Simulation summary

The (100) facet of SnCs₂Cl₄Br₂ [I4/mmm] (t_film = 3.8 Å) was studied in LDA, where its electron affinity equals 4.14 eV.

Within HSE06, a (110) film of La4Sc (about 8 Å thick ({100} on the underlying cubic axes), with Gd for the outermost La) is found to have a calculated band gap of 0.00 eV.

A Mn substitutional on Co (next to 5 Co and 8 Fe) in Fe₆Co₄PdNi intermetallic [P4mm] (25% Mn substitution) was studied in r2SCAN, where its density of states within about 0.4 eV of the Fermi level equals 0.697 states/eV per atom, its spin polarisation near the Fermi level equals -35.58 %, its net spin moment of the cell equals 26.43 μB and its largest spin moment on one atom equals 3.075 μB.

A Zn substitutional on Pt (next to 6 Pt and 6 Sc) in ScPt₂ intermetallic [Fddd] (1/16 substitution) was studied in r2SCAN-L, where its density of states within about 0.4 eV of the Fermi level equals 0.279 states/eV per atom.

Within r2SCAN, the (001) facet of Ag₄Cu₅ intermetallic [P1̄] (t_film = 11.6 Å) is found to have a surface energy of 1.15 J/m2.

A film with its surfaces parallel to the (110) planes of Ru₂Rh₂NiAl₅ intermetallic (approximately 8 Å thick, with Pt on the outermost Ru sites) was studied in LDA, where its work function equals 4.96 eV.

An isolated sheet of Nb₂CSe₂ [P3̄m1] (number of layers: 1) was studied in rVV10, where its density of states within about 0.2 eV of the Fermi level equals 0.203 states/eV per atom.

The (001) facet of silver sulfide (AgS₂) [Pa3̄] (t_film = 6.1 Å) was studied in PBEsol, where its surface energy equals 0.32 J/m2.

A sheet of TeSe2 [R-3m] (5 layers) was studied in HSE06+D3, where its calculated smallest direct gap equals 0.824 eV.

Ir4Ag2Rh [Cmcm] was studied in r2SCAN, where its formation energy equals 0.26 eV/atom.

Neutral Pt on the Ga site (10-fold site) in BaPt₂CuGa₄ intermetallic [R3̄m] (32 atoms/cell) was studied in PBEsol, where its density of states within about 0.4 eV of the Fermi level equals 0.401 states/eV per atom.

Within PBEsol, a film with its surfaces parallel to the (112̄0) planes of scandium silver carbide (Sc₂Ag₂C) (thickness: approx. 10 Å, indexing: ordered cell, substitution: Hf for outermost Sc) is found to have a mean distance to the nearest neighbour of 2.379 Å, a height between the outermost atoms of 8.148 Å and a distance from a replaced site to the nearest atom of the rest of the film of 2.085 Å.

titanium vanadium oxide (Ti₃VO₈) [Immm] was studied in PBEsol, where its lattice constant a equals 5.824 Å, its lattice constant b equals 6.456 Å and its lattice constant c equals 6.485 Å.

The (100) facet of sodium lithium iodide (Na₄LiI₅) [Immm] (t_film = 4.4 Å) was studied in r2SCAN+D4, where its electron affinity equals 1.86 eV.

An Ir substitutional on In in InGaZnO₄ (IGZO) [R3m] (1/7 substitution) was studied in PBEsol, where its calculated widest gap near the Fermi level equals 1.204 eV and its calculated gap between filled and empty levels equals 0.047 eV. When undoped InGaZnO4 (R-3m) is measured, the band gap is 3.5 eV (single crystal).

A Si substitutional on C (next to 1 Al) in yttrium aluminum carbide (Y₅Al₃C₄) [P4/mbm] (1/16 substitution) was studied in r2SCAN, where its substitution energy equals 2.00 eV.

A neutral Pb vacancy (4-fold site) in Pb4F7I [Cmcm] (24-atom cell) was studied in sX-LDA (remark: doubtful: the moment doesn't fit the electron count, so bands are partly filled on this k-mesh), where its calculated widest gap near the Fermi level equals 4.100 eV, its calculated gap between filled and empty levels equals 0.000 eV, its net spin moment of the cell equals 0.501 μB and its largest spin moment on one atom equals 0.259 μB.

Within HISS, the (101̄0) facet of ScS (scandium monosulfide) [P6₃/mmc] (t_film = 12.3 Å) is found to have a calculated band gap of 0.00 eV. Experimentally, bulk ScS (Fm-3m) has a band gap of 0 eV (metallic, no gap).

A sheet of Na2PdCl6 [R-3] (1 layer) was studied in TASK, where its electron affinity equals 6.03 eV.

lanthanum copper silicide (La₂CuSi₂) [C2/m] was studied in PET-OMAD-S (machine-learned potential), where its lowest optical phonon at the zone centre (negative if imaginary) equals 82.59 cm⁻¹.

The (100) surface of HgSe [Pmmn] (10.8 Å film) was studied in PBEsol, where its surface energy equals 0.20 J/m2.

An isolated sheet of HfSSe [C2/m] (2-layer) was studied in HSE06+D3(BJ), where its ionization potential equals 6.39 eV.

The (112̄0) facet of Ge₉C [R3m] (t_film = 7.8 Å) was studied in HSE06, where its ionization potential equals 4.72 eV.

Within PBEsol, neutral interstitial I in Ca₂AsI [R3̄m] (28 atoms/cell) is found to have a net spin moment of the cell of 1 μB and a largest spin moment on one atom of 0.424 μB.

In₃Au₃S₃Te₂Se [Cm] was studied in r2SCAN, where its highest zone-centre vibration of the computed cell equals 224.3 cm⁻¹, its Poisson's ratio (Hill average) equals 0.383, its longitudinal speed of sound in a polycrystal equals 2.660 km/s, its transverse speed of sound in a polycrystal equals 1.157 km/s and its elastic Debye temperature equals 126.8 K.

Within r2SCAN+D3(BJ), an isolated sheet of Zr₄Se₃Te₅ [Pm] (2-layer) is found to have a mean distance to the nearest neighbour of 2.774 Å, a height between the outermost atoms of 10.26 Å and a mean spacing of the layers of 6.598 Å.

Neutral interstitial O in α-BiSeO₃Cl (24 atoms/cell) was studied in r2SCANh, where its calculated widest gap near the Fermi level equals 4.146 eV and its calculated gap between filled and empty levels equals 4.146 eV.

Re substituting for Pt in 1T-PtS2 [P-3m1] (1 in 9) was studied in rev-vdW-DF2, where its substitution energy equals 1.33 eV.

A Ga substitutional on Si in SiO₂ (silica) [R3̄] (1/12 substitution) was studied in PBEsol, where its net spin moment of the cell equals 1 μB and its largest spin moment on one atom equals 0.153 μB.

Within r2SCAN, the (100) facet of In₄GeS₃ [Pmmn] (t_film = 11.1 Å) is found to have a mean distance to the nearest neighbour of 2.625 Å, a distance between the film's outermost nuclei of 9.060 Å and a shortest distance between two atoms of 2.535 Å.

Within PBEsol, potassium lithium vanadium oxide (KLi₂VO₄) [I4̄2m] is found to have an electron effective mass of 4.28 m_e.

A Zn substitutional on Cu in copper chromium gallium oxide (Cu₂CrGaO₄) [C2/m] (1/8 substitution) was studied in r2SCAN, where its net spin moment of the cell equals 1 μB and its largest spin moment on one atom equals 2.571 μB.